- Ca3 Cu4 Ga4 [#217]: DFT (PBEsol) atomic volume 18.6 Å^3/atom
- Ge1 O8 Ti1 Zr2 [#44]: SevenNet-0 (machine-learned potential) atomic volume 11.8 Å^3/atom
- Li2H8AsPC2O6 [#4]: r2SCAN+rVV10 atomic volume 10.0 Å^3/atom
- CuPSe [Pnma]: DFT (PBEsol) atomic volume 19.0 Å^3/atom
- Pd3 Ti1 [#139]: DFT (PBEsol) atomic volume 14.5 Å^3/atom; vs experimental value: Pd3 Ti1 (Pm-3m): volume 13.94 Å³/atom (diffraction)
- Ag4 Pd3 Pt1 Rh4 [#8]: hybrid DFT (HSE06) atomic volume 15.3 Å^3/atom
- PdFe3CuNi2 [P1]: DFT (r2SCAN) atomic volume 12.0 Å^3/atom
- Ni10SnSiSe4 [Cmmm]: rev-vdW-DF2 atomic volume 14.8 Å^3/atom
- Bi1 Ca2 Cd1 Sb1 [#36]: PET-OMat-S (machine-learned potential) atomic volume 31.0 Å^3/atom
- Ge2 Ru1 W1 [#225]: PET-MAD-S 1.6 (machine-learned potential) atomic volume 14.3 Å^3/atom
- Cu3 La2 Sn4 Zn1 [#115]: r2SCAN-L atomic volume 22.0 Å^3/atom
- Se5 Te1 Zn6 [#157]: hybrid DFT (HSE06) atomic volume 24.1 Å^3/atom